Formula & Space group & System & Method & Result & experiment \\
\hline
Ca₃As₄ & Fdd2, no. 43 & gap: G0W0, wavelength: 589, thickness: 500 & an independent-particle absorption spectrum (r2SCAN, shifted to G0W0's gap) & calculated absorption onset offset E_onset − E_g 0.40 eV; RI at 589 nm 3.84; birefringence Δn at 589 nm 1.120 & - \\
cadmium germanium phosphide & Pna2₁, no. 33 & gap: HSE06, wavelength: 589, thickness: 500 & an independent-particle absorption spectrum (r2SCAN+D4, shifted to HSE06's gap) & calculated absorption onset offset E_onset − E_g 0.19 eV; spread in the absorption edge across light polarizations 0.19 eV; optical absorption coefficient α at 589 nm 1.41 per μm; photovoltaic efficiency limit for an absorber thickness of 500 nm 20.3 %; RI at 589 nm 3.64; birefringence Δn at 589 nm 0.098 & CdGeP2 (I-42d): size of the birefringence 0.0135 (at 2100 nm, optically positive, prism); CdGeP2 (chalcopyrite, I-42d): refractive index 3.15 (at 10600 nm) \\